Crystal & Symmetry & System & Functional & Result & lab value \\
\hline
Ni6CoFe & P4/mmm, no. 123 & - & DFT-PBEsol & formation energy -0.02 eV atom⁻¹ & - \\
AgNaO & I4/mmm, no. 139 & starting from the I-4m2 structure & DFT-PBE & volume 17.9 A^3/atom & volume 17.43 Å³/atom (diffraction) \\
Al2Ru & I4/mmm, no. 139 & - & DFT-PBEsol & volume 13.7 A^3/atom & - \\
VW4N5 & I4/m, no. 87 & - & DFT (LDA) & net magnetic moment μ 0.20 Bohr magnetons per atom & - \\